Compound & Symmetry & Case & Functional & Remark & Result & experiment \\
\hline
C14H12N2S4 & P-1 & at 2 GPa & HSE06+D3(BJ) & - & theoretical E$_{g}$ (direct) 1.659 eV & - \\
Mg$_{4}$SiGeO$_{8}$ & F$\bar{4}$3m, no. 216 & biaxial ε$_{∥}$ = +0.75%, (001) plane & DFT-HSE06 & - & theoretical E$_{g}$ (direct) 5.907 eV; strain-induced change in total energy 1.048 meV per atom; ⟨σ$_{∥}$⟩ (tension positive) 2.510 GPa & - \\
RuO$_{4}$ & C2/c, no. 15 & - & PBEsol0 & - & theoretical E$_{g}$ (direct) 4.292 eV; median energy of optical excitations 7.149 eV & - \\
Ga$_{5}$InAsSb$_{5}$ & P3m1, no. 156 & +2.4% [0001] uniaxial strain & DFT-r2SCAN & doubtful: the gap is so narrow that the bands may be crossed or inverted & theoretical E$_{g}$ (direct) 0.068 eV & - \\
Sr$_{2}$Cs$_{2}$PAs & P4mm, no. 99 & biaxial ε$_{∥}$ = -1.5%, (001) plane & rMS-RPBEl & - & theoretical E$_{g}$ (direct) 1.694 eV & - \\
MoCl$_{6}$ & P$\bar{3}$1m, no. 162 & - & GW (G0W0@HSE06) & - & theoretical E$_{g}$ (direct) 2.489 eV & - \\
LiNbO3-type TaLiO$_{3}$ & - & -1% [1$\bar{1}$00] uniaxial strain & TASK & - & theoretical E$_{g}$ (direct) 4.907 eV & unstrained TaLiO3 (R3c): smallest direct gap = 4.9 eV (298 K) \\
Y2GaAlN4 & C2/m & - & LDA (VWN) & - & theoretical E$_{g}$ (direct) 1.593 eV & - \\
Zn$_{2}$Cd$_{3}$MgS$_{6}$ & P3m1, no. 156 & - & LAK & - & theoretical E$_{g}$ (direct) 2.268 eV & - \\
SrPbSTe & R3m, no. 160 & - & DFT-PBEsol & - & theoretical E$_{g}$ (direct) 1.595 eV & - \\
S & Cmcm, no. 63 & under 6 GPa & rev-vdW-DF2 & - & theoretical E$_{g}$ (direct) 0.804 eV & - \\
C$_{2}$H$_{8}$ClNOGe & P$\bar{1}$, no. 2 & same cell size and shape as C$_{2}$H$_{8}$ClNOSi & HSE06+D3(BJ) & - & theoretical E$_{g}$ (direct) 5.529 eV & - \\
C26H20N2O4S4 & C2/c & - & HSE06+D3(BJ) & - & theoretical E$_{g}$ (direct) 1.828 eV & - \\
C$_{4}$H$_{16}$Cl$_{6}$N$_{2}$Pt & Immm, no. 71 & - & rVV10 & - & theoretical E$_{g}$ (direct) 1.956 eV & - \\
HgAuCsTe$_{2}$ & Cmme, no. 67 & - & DFT-HSE06 & - & theoretical E$_{g}$ (direct) 1.799 eV & - \\
Cs2Cu2Cd2Se3S & Cm & +1.5% uniaxial strain along [100] & mBJ & - & theoretical E$_{g}$ (direct) 2.350 eV & - \\
AuCa$_{2}$O$_{2}$Cl & R$\bar{3}$m, no. 166 & biaxial ε$_{∥}$ = +1%, (0001) plane & DFT-PBEsol & - & theoretical E$_{g}$ (direct) 2.796 eV & - \\
ordered AlSb$_{0.5}$P$_{0.5}$ & I$\bar{4}$2d, no. 122 & under 2 GPa & DFT-PBEsol & - & theoretical E$_{g}$ (direct) 0.658 eV & - \\
2H β-CuCNS & - & -3% [11$\bar{2}$0] uniaxial strain & DFT-HSE06 & - & theoretical E$_{g}$ (direct) 3.553 eV; strain-induced change in total energy 1.746 meV per atom; tension-positive uniaxial stress -0.994 GPa & CuCNS (rhombohedral beta-CuCNS, R3m): smallest direct gap = 3.84 eV (film, UV-vis absorption) \\
CsHTe & P2$_{1}$/m, no. 11 & under 2 GPa & DFT-HSE06 & - & theoretical E$_{g}$ (direct) 2.358 eV & - \\
ε-Bi$_{2}$O$_{3}$ & - & - & DFT-HSE06 & - & theoretical E$_{g}$ (direct) 3.282 eV & Bi2O3 (β, tetragonal, P-421c): band gap = 2.58 eV \\
WY$_{6}$S$_{12}$ & R$\bar{3}$, no. 148 & biaxial ε$_{∥}$ = -0.8%, (0001) plane & GLLB-SC & - & theoretical E$_{g}$ (direct) 1.418 eV & - \\
cubic perovskite SnCaO$_{3}$ & Pm$\bar{3}$m, no. 221 & - & DD-RSH-CAM & - & theoretical E$_{g}$ (direct) 6.194 eV & - \\
Ta$_4$Os$_2$NiPdSn$_4$ & I$\bar{4}$, No. 82 & - & HSEsol & - & theoretical E$_{g}$ (direct) 1.248 eV & - \\
C$_{2}$H$_{8}$N$_{2}$ & P2$_{1}$/c, no. 14 & under 2 GPa & evGW0@r2SCAN & - & theoretical E$_{g}$ (direct) 7.480 eV & - \\
ordered ZnAs$_{0.75}$P$_{1.25}$ & P1, no. 1 & same cell size and shape as Cd$_{4}$As$_{3}$P$_{5}$ & DFT-HSE06 & - & theoretical E$_{g}$ (direct) 2.003 eV & - \\
BiScNa$_{2}$Se$_{2}$S$_{2}$ & P2/m, no. 10 & biaxial ε$_{∥}$ = +1%, (001) plane & LC-ωPBE & - & theoretical E$_{g}$ (direct) 7.015 eV; median energy of optical excitations 10.06 eV & - \\
GeClBr & C2/m, no. 12 & under 4 GPa & DSH & - & theoretical E$_{g}$ (direct) 3.321 eV & - \\
C$_{8}$H$_{10}$N$_{2}$ & P2$_{1}$/c, no. 14 & - & GW (G0W0@PBEsol) & - & theoretical E$_{g}$ (direct) 9.546 eV & - \\
FeCaRbCsH$_{6}$ & P3m1, no. 156 & - & rSCAN & - & theoretical E$_{g}$ (direct) 0.733 eV & - \\
NbScCa$_{2}$O$_{6}$ & Fm$\bar{3}$m, no. 225 & - & DFT-PBEsol & - & theoretical E$_{g}$ (direct) 2.762 eV & - \\
C$_{6}$H$_{14}$N$_{2}$ & P2$_{1}$/c, no. 14 & - & DD-PBE0 & - & theoretical E$_{g}$ (direct) 7.895 eV & - \\